In experiments on BaSnO3 (Pm-3m), a = 4.108 Å (cubic perovskite) and the density is 7.23 g/cm³ (calculated from lattice parameter). We ran PBE on cubic barium stannate and found that its unit-cell parameter a is 4.175 Å, its ρ_calc is 6.940 g/cm^3, its mean NN distance is 2.260 Å and its average distance between Ba and its 12 nearest neighbours is 2.952 Å.
We ran PBE on substitutional Sb on the Se site in Cd3SeTe2 (space group #8) (1 in every 5 substituted) and found that its unit-cell parameter a is 7.986 Å, its b lattice parameter is 13.75 Å, its c is 4.618 Å, its average distance from the dopant site to its 4 nearest neighbors is 2.791 Å and its per-atom volume change ΔV/V0 is 1.068 %.
When undoped ZrO2 (tetragonal, P42/nmc) is measured, the band gap is 5.8 eV. When a neutral missing Zr atom in ZrO2 (zirconia) (space group #137) (24-atom supercell) is calculated with HSE06@PBE, the computed width of the largest electronic gap close to EF is 3.424 eV, the computed HOMO-LUMO gap is 1.605 eV, the total magnetic moment per cell is 4 μB and the largest local spin magnetic moment μ_spin is 0.411 μB.
When the (11-20) TlAlPAs surface (space group #156) (6.2 Å slab) is calculated with HSE06, the ionisation energy is 5.57 eV.
Experimentally, CdO (Fm-3m) has a mean surface energy of 0.5 J/m² (rough surface enthalpy from heat of dissolution of powder, heat of solution calorimetry). We ran PBEsol on a (100)-oriented surface of CdO (cadmium oxide) (space group #136) (12.2 Å slab) and found that its surface formation energy is 0.56 J m-2.
When substitutional Nb on the Ta site in TaMoC2 (space group #187) (11.1% Nb substitution) is calculated with PBE, the electronic DOS in a window of about ±0.4 eV centered on the Fermi energy is 0.507 states/eV per atom.
When the (100) SiGe surface (space group #53) (hydrogen-terminated film, 7.9 Å thick) is calculated with LDA (remark: doubtful: it includes the strain energy of another functional's geometry), the surface energy referenced to the bulk and molecular H2 is 0.185 J m-2.
When Fe2NiB3 (space group #63) is calculated with PBEsol, the electronic DOS in a window of about ±0.4 eV centered on the Fermi energy is 0.594 states/eV per atom, the spin polarization near the Fermi level is -30.27 % and the largest local spin magnetic moment μ_spin is 1.197 μB.
When a neutral missing Zn atom (next to 2 S and 2 Se) in Zn4S3Se (space group #38) (pure-element reservoirs, 48-atom supercell) is calculated with PBEsol (remark: doubtful: it includes the strain energy of another functional's geometry), the energy of formation is 3.50 eV.
We ran PBEsol on Al substituting for Zn in LiNbO3-type ZnTiO3 (space group R3c) (1 in 8) and found that its total magnetic moment per cell is 1 μB and its largest local spin magnetic moment μ_spin is 0.206 μB.
We ran PBEsol on the (010) CdMnZnTe3 surface (space group #44) (4.4 Å slab) and found that its largest local spin magnetic moment μ_spin is 4.174 μB.
When TiNbO4 (space group #65) is calculated with PBEsol, the net spin moment is 0.05 Bohr magnetons per atom.
We ran PBE on AlIn5WO12 (space group #1) and found that its atomic volume is 12.3 Å^3/atom.
We ran PBE+D3(BJ) on substitutional Sb on the Se site (site 1 of 5) in Hf3Zr2Se10 (space group #164) (1 in every 30 substituted) and found that its substitution energy E_sub is 2.45 eV.
We ran PBE on In2Te2S (space group #8) and found that its atomic volume is 34.7 Å^3/atom.
When the (010) TiMo surface (space group #65) (11.7 Å slab) is calculated with PBE, the mean NN distance is 2.678 Å, the separation of the film's two opposite outermost atomic planes is 9.329 Å and the separation of the closest pair of atoms is 2.674 Å.
In experiments on bulk MgSiAs2 (I-42d), the band gap is 1.83 eV. When the (110) chalcopyrite magnesium silicon arsenide surface (8.4 Å slab) is calculated with PBE, the computed VBM–CBM gap is 0.87 eV.
When substitutional Ga on the Cd site (next to 6 Se) in Cd3SSe2 (space group #164) (1 in every 12 substituted) is calculated with PBE, the substitution energy E_sub is -0.02 eV.
When Hf2TaNbC4 (space group #123) is calculated with PBE, the electronic DOS in a window of about ±0.2 eV centered on the Fermi energy is 0.280 states/eV per atom, the polycrystalline shear modulus in the Voigt-Reuss-Hill approximation is 206.6 GPa, the Young's modulus (Voigt–Reuss–Hill average) is 496.6 GPa, the second-order elastic constant C11 is 540.5 GPa, the second-order elastic constant C12 is 177.1 GPa and the second-order elastic constant C13 is 111.0 GPa.
We ran LDA+U on a sheet of CuSnO2 (space group P4mm) (1 layer) (remark: doubtful) and found that its electronic DOS in a window of about ±0.2 eV centered on the Fermi energy is 0.271 states/eV per atom.
When the (0001) GaInO3 surface (space group #148) (18.8 Å slab) is calculated with PBE0@PBE, the conduction band minimum below the vacuum level is 3.85 eV.
We ran PBEsol on substitutional N on the O site (4-fold site) in LiMnVO4 (space group #63) (4.17% N substitution) (remark: not the ground state) and found that its total magnetic moment per cell is 29 μB and its largest local spin magnetic moment μ_spin is 3.789 μB.
When NiPdPt4Ge3 (space group #6) is calculated with SevenNet-l3i5 (machine-learned potential), the formation energy per atom is -0.40 eV per atom.
We ran PBE+D4 on a nanosheet of MgCdI4 and found that its ionisation energy is 6.38 eV.
We ran r2SCAN on a neutral Pd-on-Na antisite defect in Na4Pd3AuPb4 (space group #21) (24-atom supercell) and found that its electronic DOS in a window of about ±0.4 eV centered on the Fermi energy is 0.374 states/eV per atom.
We ran PET-OMAD-S (machine-learned potential) on Pd4SeS7 (space group #146) and found that its polycrystalline shear modulus in the Voigt-Reuss-Hill approximation is 16.36 GPa, its Young's modulus (Voigt–Reuss–Hill average) is 46.59 GPa, its highest zone-center phonon frequency of the computed cell is 423.0 cm-1, its Poisson's ratio (Hill) is 0.424, its isotropic aggregate VP is 4.583 km/s and its vt (polycrystal) is 1.666 km/s.
We ran PBEsol on TaNb3C4 (space group Pmm2) and found that its unit-cell parameter a is 3.121 Å, its b lattice parameter is 10.67 Å and its c is 5.406 Å.
When a neutral missing Hf atom in a sheet of Hf2SnS6 (27-atom supercell) is calculated with RPBE, the computed width of the largest electronic gap close to EF is 1.310 eV and the computed HOMO-LUMO gap is 1.310 eV.
When SnSi5C6 (space group #6) is calculated with PBEsol, the electron effective mass m* is 0.29 m0.
When the (110) surface of YScInN3 (space group I4mm) (4.7 Å film) is calculated with PBEsol, the conduction band minimum below the vacuum level is 3.21 eV.
We ran MACE-MPA-0 (machine-learned potential) on W2Mo5 (space group #12) and found that its atomic volume is 15.8 Å^3/atom.
We ran HSE03 on substitutional P on the Se site in a sheet of MoSe2 (molybdenum diselenide) (4.17% P substitution) and found that its computed width of the largest electronic gap close to EF is 1.554 eV, its computed HOMO-LUMO gap is 0.212 eV and its largest local spin magnetic moment μ_spin is 0.212 μB.